Computed values

1. Ag6Mo10O33 (P-1, No. 2): r²SCANh theoretical band-gap energy 2.9 eV
2. Na2Ta4O11 (R-3c, No. 167): r²SCAN+rVV10 cell length a 6.193 Å, c 36.598 Å [measured: a = 6.198 Å (natrotantite)]
3. NaBaP3O9 (P2_12_12_1, No. 19): RPBE cell length a 6.039 Å, b-axis length 11.484 Å, c 12.695 Å [measured: a = 5.785, b = 11.055, c = 12.278 Å (diffraction, on the paper's own axes)]
4. PtCu3 (Pm-3m, No. 221): PBE0 atomic volume 13 A^3/atom
5. cubic Laves phase NbCo2: BEEF-vdW, with its ensemble's spread enthalpy of formation -0.1 eV/atom [measured: formation enthalpy -13.7 kcal/mol (298 K)]
6. tetragonal LaOCl: HSEsol atomic volume 19 A^3/atom [measured: volume 19.47 Å³/atom (293 K, diffraction)]
7. Mn3Al2Si3O12 (Ia-3d): vdW-DF2 elastic stiffness coefficient c33 260 GPa, elastic stiffness coefficient c44 77.2 GPa, elastic stiffness coefficient c66 77.2 GPa [measured: C44 95 GPa (295 K, Brillouin scattering)]
8. USi2 (I4_1/amd, No. 141): revPBE+D3 spin magnetic moment of U 1.46 μB
9. NaCl-type CeS: BLYP cell length a 5.858 Å [measured: a = 5.78 Å (NaCl type)]
10. trigonal SrGe2: vdW-DF2 cell length a 4.307 Å, c 5.288 Å [measured: a = 4.104, c = 5.165 Å (experimental value quoted from Evers et al.)]
11. antifluorite Mg2Ge (Fm-3m, No. 225): PET-OMATPES (a learned potential that was trained on r²SCAN), at its own relaxed structure and not DFT's atomic volume 21 A^3/atom
12. Ba2YCu3O7 (Pmmm, No. 47): r²SCAN+rVV10 (remark: without LO-TO splitting) highest optical phonon frequency at Γ 587 1/cm
13. cubic CsPbCl3 (Pm-3m, No. 221): r2SCAN elastic stiffness coefficient c33 57.4 GPa, elastic stiffness coefficient c44 5.5 GPa, elastic stiffness coefficient c66 5.5 GPa [measured: C44 5.04 GPa (by ultrasound)]
14. BaCuTeF (P4/nmm, No. 129), geometry optimized with r2SCAN: B3LYP theoretical band-gap energy 2.4 eV [measured: band gap 2.3 eV (298 K, bulk sample)]
15. tolbachite (CuCl2) (C2/m): r²SCAN+D4 atomic volume 22 A^3/atom [measured: volume 21.92 Å³/atom (diffraction)]
16. tetragonal gamma-LiAlO2: BLYP longitudinal elastic wave velocity 8.11 km s⁻¹, vT 4.71 km s⁻¹, Debye temperature 701 K [measured: LiAlO2 (phase not stated): Debye temperature 676 K (calorimetric, low-temperature heat capacity)]
17. CaTa4O11 (P6_322, No. 182): optB86b-vdW cell length a 6.230 Å, c 12.335 Å [measured: a = 6.213, c = 12.265 Å (powder, Guinier X-ray diffraction)]
18. half-Heusler ZrCoSb (F-43m, No. 216): r2SCAN cohesive energy (Ec) 5.09 eV/atom
19. wolframite-type MgWO4 (P2/c): HSE06+D3 (remark: without LO-TO splitting) highest optical phonon frequency at Γ 956 1/cm [measured: highest zone-centre phonon 917 cm⁻¹ (Raman spectroscopy)]
20. spinel FeCr2S4 (Fd-3m): MS2 enthalpy of formation -0.8 eV/atom [measured: formation enthalpy -566.8 kJ/mol (daubreelite, 298.15 K)]
21. inverse spinel CuFe2O4 (Imma): HSEsol low-frequency dielectric constant 15 [measured: CuFe2O4 (phase not stated): static permittivity 9.24 (polycrystal, real part at 4.55 GHz)]
22. KGaSnSe4 (I222): revPBE cell length a 6.595 Å, b-axis length 8.979 Å, c 8.902 Å
23. pyrite FeS2 (Pa-3, No. 205): B3LYP cell length a 5.546 Å [measured: a = 5.417 Å (pyrite)]
24. β-CdP2: r²SCANh enthalpy of formation -0.2 eV/atom
25. vacancy-ordered double perovskite Cs2TeBr6 (Fm-3m, No. 225): vdW-DF3-opt2 theoretical band-gap energy 1.8 eV [measured: optical gap 1.9 eV (powder, absorption edge)]
26. Ga4SnS7 (Pc, No. 7): vdW-DF-cx atomic volume 23 A^3/atom [measured: volume 22.91 Å³/atom (293 K, diffraction)]
27. beta-CdTeO3 (Pnma): HSEsol theoretical minimum direct band gap 3.90 eV
28. LiIO3 (P63): HSEsol low-frequency dielectric constant 8 [measured: static permittivity 6.6 (for longitudinal-wave transducer element)]
29. zircon-type YVO4: r²SCAN0 enthalpy of formation -3.3 eV/atom
30. rock-salt RbH (Fm-3m): PBE enthalpy of formation -0.2 eV/atom [measured: formation enthalpy -52.3 kJ/mol, or -0.271 eV/atom (powder, tabulated standard enthalpy of formation)]
31. Bi12SiO20 (I23): LDA cell length a 9.947 Å [measured: a = 10.103 Å (single crystal)]
32. AsSeI (P2_1/c, No. 14): rev-vdW-DF2 enthalpy of formation -0.2 eV/atom